Calculated properties

Compound, Space group, Case, Functional, Remark, Result, measured
Cu4Sn, I4/m, under biaxial strain of -0.8% in the (001) plane, hybrid DFT (HSE06), -, D(E) averaged from about 0.2 eV below to about 0.2 eV above E_F 0.180 states/eV per atom; strain energy 0.516 meV atom⁻¹; mean in-plane normal stress in the tension-positive convention -0.938 GPa, -
AgCuMgSnTe4, I-4, -, MACE-MPA-0 (machine-learned potential), without LO-TO splitting, highest-frequency Γ mode without LO–TO splitting 225 1/cm, -
bismuth telluride (Bi2Te3), R3m, -, r2SCAN+D3(BJ), -, volume 35.4 Å³/atom, Bi2Te3 (R-3m): volume = 33.95 Å³/atom (diffraction)
PtRhCuAl3, Pmm2, -, r2SCAN+SOC, -, enthalpy of formation -0.43 eV atom⁻¹, -